## Au₄Mg₃Ca (P4/mmm)
DFT-r2SCAN results
average volume per atom: 19.1 Å3/atom

## Zr₃Hf₅O₄ (Cm)
DFT-PBEsol results
average volume per atom: 15.1 Å3/atom

## GaZnTi₆ (Pm-3)
PET-OMAD-S (machine-learned potential) results
average volume per atom: 15.5 Å3/atom

## Fe₃Mn₂ (Fmmm), at 12 gigapascals
DFT-r2SCAN results
average volume per atom: 10.7 Å3/atom

## Li3CuCl4 (R3m)
DFT-HSE06 results
average volume per atom: 20.4 Å3/atom

## GaAl₄PAs₄ (R3m)
DFT-PBEsol results
average volume per atom: 22.3 Å3/atom

## Ga₆AuLa (P4/mmm), at 5 gigapascals
DFT-r2SCAN results
average volume per atom: 18.7 Å3/atom

## GaWHfC (P-3m1)
DFT-r2SCAN results
average volume per atom: 14.6 Å3/atom

## WO₃ (P-42₁m)
r2SCAN+rVV10 results
average volume per atom: 13.8 Å3/atom
observed: WO3 (P21/c): volume 13.24 Å³/atom (diffraction)

## SnW₂S₃Se₃ (Cm), biaxially strained by -1.6% in the (001) plane
PET-OMat-S+D3(BJ) (machine-learned potential) results
average volume per atom: 20.2 Å3/atom

## Cu3Sn (P63/mmc), +1.5% biaxial strain in the (11-20) plane
DFT (LDA) results
average volume per atom: 13.7 Å3/atom
observed: unstrained Cu3Sn (Cmcm): volume 14.29 Å³/atom (293 K, diffraction)

## α-B₆O, at 2 gigapascals
DFT-PBEsol results
average volume per atom: 7.2 Å3/atom
observed: B6O (R-3m) at ambient pressure: volume 7.34 Å³/atom (diffraction)